First-principles data

## L12 Ag3In
optPBE-vdW results
elastic constant C44: 31.10 GPa
Poisson's ratio (Hill average): 0.384
longitudinal speed of sound in a polycrystal: 3.237 km/s
transverse speed of sound in a polycrystal: 1.406 km/s
elastic Debye temperature: 176.2 K

## post-perovskite Al2O3, at 1.5 GPa
r²SCAN results
electron effective mass: 0.38 electron masses

## tetragonal Mg2SnS4 (I-42m, tetragonal)
PET-MAD-S 1.6+D3(BJ) (machine-learned potential) results
lowest optical phonon at the zone centre (negative if imaginary): 113.6 cm⁻¹

## orthorhombic FeCoNi4 (Pmmm, orthorhombic)
GGA-PBEsol results
formation energy: 0.0 eV per atom

## trigonal Ir3Si2 (P-3m1, trigonal), +2% biaxial strain in the (0001) plane
HSE12s results
calculated band gap: 0.0 eV

## Ga5AlN3P3 (P3m1), on the lattice of Ga5AlN3As3
r²SCAN results
density of states within about 0.4 eV of the Fermi level: 0.064 states/eV per atom

## Ir3CuAl4 (I4/mmm), I4/mmm order with 50% unlike pairs
WC results
remark: doubtful: it includes the strain energy of another functional's geometry
energy relative to the P4/mmm order: 0.618 meV/atom

## CrAs3Se6S2 (C2/m)
rev-vdW-DF2 results
formation energy: -0.2 eV per atom

## tetragonal TaMn2Ga (P4/mmm, tetragonal)
v2-sregTM results
calculated band gap: 0.0 eV

## wurtzite BP (P6_3mc, hexagonal), +6.75% shear strain between [1-100] and [11-20]
r²SCAN results
hole mass (harmonic mean over directions): 0.340 m_e
energy relative to the unstrained cell: 30.90 meV/atom
shear stress: 12.58 GPa

## Pt2Co3Ni2Al7 (P2/m)
PBEsol+DMFT results
largest lasting moment of a d shell in the paramagnet: 0.384 μB
largest instantaneous moment of a d shell: 1.347 μB
mass enhancement of the quasiparticles: 1.500

## rhombohedral Zr2AuGa3 (R-3m, rhombohedral)
r²SCAN results
formation energy: -0.6 eV per atom

## monoclinic RuFeP4 (P2/m, monoclinic)
r2SCAN+rVV10 results
electron effective mass: 1.14 electron masses

## TiSHCl (R3m)
rVV10 results
reflectance at 589 nm: 32.34 %
refractive index at 589 nm: 3.597
extinction coefficient at 589 nm: 0.365
refractive index at 193 nm: 1.274
extinction coefficient at 193 nm: 1.595

## orthorhombic CaYCo2Si (Imm2, orthorhombic)
r²SCAN results
formation energy: -0.2 eV per atom

## hexagonal WN (P6_3mc, hexagonal)
SCAN results
density of states within about 0.4 eV of the Fermi level: 0.363 states/eV per atom

## monoclinic Ga8Te5Se3 (Pm, monoclinic), Pm order with 53% unlike pairs
LDA results
remark: doubtful: it includes the strain energy of another functional's geometry
energy relative to the Pm order with 36% unlike pairs: -6.660 meV/atom

## InGa2TeSe2, sheet, +3% uniaxial strain in its plane, at right angles to a shortest lattice vector
PET-OMAD-S (machine-learned potential) results
energy relative to the unstrained cell: 4.758 meV/atom
uniaxial stress, positive in tension: 1.485 N/m

## rock salt YN (Fm-3m, cubic)
HSE results
calculated smallest direct gap: 1.564 eV
observed: smallest direct gap 1.45 eV (powder, optical absorption edge)

## MnFe2Co (I4/mmm)
MEAM (force field) results
lowest optical phonon at the zone centre (negative if imaginary): 169.5 cm⁻¹

## trigonal Cd2ZnS2Se (P3m1, trigonal)
GW (G₀W₀@LDA) results
calculated band gap: 1.1 eV

## monoclinic AgHgPS2O2 (C2, monoclinic)
HSE results
formation energy: -0.9 eV per atom

## tetragonal ZrFeSi (P4/nmm, tetragonal)
r²SCAN results
bulk modulus: 151 GPa

## tetragonal Mn5Ir4 (I4/mmm, tetragonal), at 12 GPa
r²SCAN results
remark: not the ground state
density of states within about 0.2 eV of the Fermi level: 0.934 states/eV per atom
spin polarisation near the Fermi level: -18.36 %
largest spin moment on one atom: 2.717 μB

## orthorhombic BaCd3O4 (Cmmm, orthorhombic)
HSE results
remark: doubtful: it includes the strain energy of another functional's geometry
formation energy: -1.4 eV per atom

## orthorhombic Y2ScInN4 (Pmmm, orthorhombic)
vdW-DF-C09 results
remark: doubtful: it includes the strain energy of another functional's geometry
formation energy: -1.7 eV per atom

## orthorhombic Nb5Ru (Cmmm, orthorhombic)
r²SCAN results
calculated band gap: 0.0 eV

## orthorhombic InGa3AsSb3 (Pmm2, orthorhombic), on the lattice of InAl3AsSb3
r²SCAN results
mean distance to the nearest neighbour: 2.633 Å
mean distance from the Ga site to its 4 nearest neighbours: 2.622 Å

## monoclinic MnOsSi2 (P2_1, monoclinic)
OFR2 results
density of states within about 0.2 eV of the Fermi level: 0.654 states/eV per atom
spin polarisation near the Fermi level: 2.07 %
largest spin moment on one atom: 2.398 μB

## In5GaAs2Sb4 (Cm), +0.5% biaxial strain in the (010) plane
GGA-PBEsol results
volume: 32 Å³ per atom

## rhombohedral CdAl2O4 (R3m, rhombohedral)
WC results
electron effective mass: 0.33 electron masses

## orthorhombic MgPd2 (Pnma, orthorhombic)
GGA-PBEsol results
density of states within about 0.4 eV of the Fermi level: 0.396 states/eV per atom